First-principles data

crystal & space group & case & lab value & method & remark & result \\
\hline
YBiO3 & P3m1 & 1 + 1 superlattice & YBiO3 (defective fluorite-type cubic, Fm-3m): smallest direct gap 3.6 eV (film, spectroscopic ellipsometry and optical transmission) & GW (G0W0 from HSE06) & - & calculated electronic band gap 4.0 eV \\
RbAuC2 & P4/mmm & - & - & r²SCAN & doubtful: two programs disagree under PBEsol & reflectivity R(λ = 589 nm) 16.46 %; 589 nm refractive index 2.365; extinction coefficient at 589 nm 0.001 \\
NiTiGe & Pnma, orthorhombic & - & - & r²SCAN & - & ΔHf -0.7 eV/atom \\
SrBaCs2Sb2 & Pccm, orthorhombic & 1 + 1 superlattice & - & HSE06 & - & electron band mass 0.25 m₀ \\
In2Cd2AgNaS6 & Pm, monoclinic & 1 + 1 superlattice & - & HSE06 & - & calculated electronic band gap 1.5 eV \\
Cd6YLa & P4/mmm, tetragonal & 3 + 3 superlattice & - & PBEsol & doubtful: the k-mesh, or the interpolation on it, may be too coarse & DOS within ~0.4 eV of EF 0.390 states/eV per atom \\
GaPt2V & P6_3/mmc, hexagonal & - & - & LDA & - & ΔHf -0.4 eV/atom \\
Hf4GaSn & P4/mcc & 1 + 1 superlattice & - & r²SCAN & - & ⟨dNN⟩ 2.795 Å; lattice parameter a 6.787 Å; unit-cell edge length c 5.413 Å; mean Sn–neighbor distance (10 nearest neighbors) 2.930 Å; mean Ga–neighbor distance (10 nearest neighbors) 2.812 Å \\